DFT results

[r²SCAN] AlBaNiSi2 (space group P42/mmc): mean atomic volume = 19.2 Å3/atom
[r²SCAN] BaCu2Ti4 (space group P42/mnm): mean atomic volume = 20.3 Å3/atom
[r²SCAN+rVV10] CuO4Ru (space group P21/c): mean atomic volume = 10.0 Å3/atom
[r²SCAN+rVV10] Bi3Pd3Y (space group P63mc): mean atomic volume = 23.1 Å3/atom
[r²SCAN] Al5Mn8V11 (space group P4/nmm): mean atomic volume = 13.8 Å3/atom
[r²SCAN+U] GaMoO4 (space group I41md): mean atomic volume = 10.6 Å3/atom
[r²SCAN] B20 AlPt: mean atomic volume = 14.5 Å3/atom
[r²SCAN+rVV10] Ti2TaS5 (space group Aem2): mean atomic volume = 18.1 Å3/atom
[r²SCAN] PdZn11 (space group P63/mmc): mean atomic volume = 14.0 Å3/atom
[r²SCAN] Rh2V (space group Immm): mean atomic volume = 13.5 Å3/atom
[r²SCAN+rVV10] NaSc2O2(PO4) (space group P21/c), no spin: mean atomic volume = 11.7 Å3/atom
[r²SCAN+U] α-Fe2O3 (space group R-3c): mean atomic volume = 10.1 Å3/atom [measured: volume 10.04 Å³/atom (diffraction)]
[r²SCAN] Ag2O4SnSr (space group C2/c): mean atomic volume = 16.3 Å3/atom
[r²SCAN+rVV10] Br6CaCl6Cr3CsRb3 (space group R-3): mean atomic volume = 28.2 Å3/atom
[r²SCAN+U+rVV10] Na2FeI4 (space group Amm2): mean atomic volume = 33.9 Å3/atom
[r²SCAN+U] F4MnV (space group Cmmm): mean atomic volume = 12.9 Å3/atom
[r²SCAN+U+rVV10] Mo2NiO7 (space group P-1): mean atomic volume = 11.8 Å3/atom
[r²SCAN] BeFe2NiSc4 (space group R-3m): mean atomic volume = 16.5 Å3/atom
[r²SCAN+rVV10] ZnSn2Sb2 (space group P3m1): mean atomic volume = 29.1 Å3/atom
[r²SCAN] O4Ru2Sr (space group Pnma): mean atomic volume = 11.5 Å3/atom
[r²SCAN] Ag2Mg2SiO5 (space group Cc): mean atomic volume = 12.8 Å3/atom
[r²SCAN] Co2TiZn (space group Fm-3m), nonmagnetic calculation: mean atomic volume = 11.8 Å3/atom
[r²SCAN] AgCa3O4 (space group Pm-3m): mean atomic volume = 13.3 Å3/atom
[r²SCAN+rVV10] PdS2Ti (space group P21/m): mean atomic volume = 17.1 Å3/atom